- MgAt2 [P42/nmc, tetragonal]: rVV10 (remark: doubtful) hole effective mass mh* harmonically averaged over directions 1.294 m_0
- Ni8Sn [I4/mmm]: PBEsol+SOC net magnetization 0.26 μB/atom
- CuO [P42/mmc, tetragonal], -2.4% [100] uniaxial strain: DFT-r2SCAN (remark: without LO-TO splitting) highest optical phonon frequency at Γ 531 cm^-1; vs measured: unstrained CuO (monoclinic tenorite, C2/c): highest zone-centre phonon = 633.5 cm⁻¹ (powder, in situ Raman)
- Zn3CaS2Se2 [Amm2, orthorhombic]: DFT-r2SCAN hole effective mass mh* harmonically averaged over directions 0.527 m_0
- AgPt2Hf [P4/mmm, tetragonal]: DFT-PBEsol formation energy -0.76 eV per atom
- SrCaZrPbO6 [R3]: GW (G₀W₀@PBEsol) calculated band gap 3.68 eV
- Pd3Ta [P63/mmc, hexagonal]: r2SCAN+rVV10 average volume per atom 15.1 A^3/atom; vs measured: Pd3Ta (I4/mmm): volume = 15.01 Å³/atom (diffraction)
- Ni2CoMgC [P4/mmm, tetragonal]: DFT-PBEsol average volume per atom 10.6 A^3/atom